Relaxed structures from a DFT study of GaP (F-43m) with Zn on 3.12% of the Ga sites (7.7×10²⁰ cm⁻³); periodic array of neutral dopants, at the undoped r2SCAN lattice

They can include metastable forms, forms that only their symmetry keeps from distorting, and reference structures, such as a clean host or a free molecule. Many lattices were held, and may come from another functional.

A doped cell (31 Ga, 32 P and 1 Zn atoms), relaxed in r2SCAN on the undoped crystal's lattice:
64
Lattice="10.904 0 0 0 10.904 0 0 0 10.904" pbc="T T T"
Zn 0.004 0.005 0.003
Ga 5.453 0.002 0.001
Ga 2.717 2.718 0.025
Ga 0.001 5.456 0.001
Ga 5.454 5.455 0.003
Ga 8.19 8.192 0.023
P 1.356 1.359 1.359
P 6.824 1.364 1.362
P 4.094 4.096 1.366
P 9.544 4.084 1.362
P 1.362 6.826 1.362
P 6.813 6.815 1.365
P 4.082 9.547 1.363
P 9.55 9.552 1.356
Ga 2.717 0.025 2.719
Ga 0.02 2.718 2.718
Ga 5.457 2.724 2.723
Ga 2.722 5.458 2.723
Ga 8.183 5.451 2.723
Ga 5.449 8.185 2.722
Ga 10.884 8.192 2.716
Ga 8.19 10.886 2.715
P 4.095 1.366 4.095
P 9.544 1.361 4.084
P 1.364 4.094 4.095
P 6.819 4.089 4.09
P 4.088 6.819 4.089
P 9.543 6.814 4.092
P 1.362 9.545 4.084
P 6.812 9.544 4.091
Ga 0.001 0 5.456
Ga 5.454 0.002 5.454
Ga 2.722 2.723 5.458
Ga 8.184 2.723 5.451
Ga 0.001 5.454 5.454
Ga 5.454 5.455 5.454
Ga 2.723 8.184 5.453
Ga 8.182 8.183 5.452
P 1.362 1.362 6.825
P 6.814 1.363 6.814
P 4.09 4.089 6.818
P 9.544 4.093 6.813
P 1.364 6.813 6.814
P 6.818 6.818 6.817
P 4.094 9.544 6.813
P 9.543 9.542 6.823
Ga 8.191 0.02 8.191
Ga 5.452 2.723 8.183
Ga 10.885 2.716 8.192
Ga 2.724 5.451 8.184
Ga 8.183 5.454 8.182
Ga 0.022 8.19 8.191
Ga 5.454 8.183 8.183
Ga 2.717 10.885 8.191
P 4.083 1.364 9.545
P 1.362 4.083 9.545
P 6.813 4.094 9.543
P 4.093 6.813 9.544
P 9.542 6.824 9.544
P 6.822 9.544 9.544
P 9.549 1.356 9.551
P 1.357 9.55 9.55
Ga 8.19 2.718 10.884
Ga 2.717 8.191 10.885
